Simulation summary

AlIn3Sb4 (space group P4/mmm) | MS-B86bl | cell volume per atom 27.0 A^3/atom
BrClIY (space group P-1), uniaxial strain ε = +0.5% along [010] | MACE-MPA-0+D3(BJ) (machine-learned potential) | cell volume per atom 30.6 A^3/atom
Ni6AgAu (space group P4/mmm), spins ferromagnetic | HSE06 (remark: doubtful: the cell isn't fully relaxed) | cell volume per atom 13.3 A^3/atom
NbO8P2Rb (space group C2/m) | HSE06 | cell volume per atom 16.3 A^3/atom
rutile F2Ni | MACE-MPA-0 (machine-learned potential) (remark: not the ground state) | cell volume per atom 11.3 A^3/atom [experimental value: volume 11.12 Å³/atom (diffraction)]
GeN4Sc2Zn (space group I-42m) | GGA-PBEsol | cell volume per atom 12.8 A^3/atom
Cd4SSe2Te (space group P-4m2), -1% uniaxial strain along [001] | GGA-PBEsol | cell volume per atom 28.7 A^3/atom
Al4Ir3Pt (space group P2/m) | PET-MAD-S 1.6 (machine-learned potential) | cell volume per atom 14.0 A^3/atom
Al2Cu3PdZr2 (space group P3m1) | r2SCAN+rVV10 | cell volume per atom 15.6 A^3/atom
GeSi3Sn (space group C2/m) | GGA-PBEsol | cell volume per atom 23.1 A^3/atom
Al4CuNiRh2 (space group Amm2), under 20 GPa pressure | r²SCAN | cell volume per atom 11.7 A^3/atom
Cs2Sr2PAs (space group P4mm) | PBEsol+D3(BJ) | cell volume per atom 36.2 A^3/atom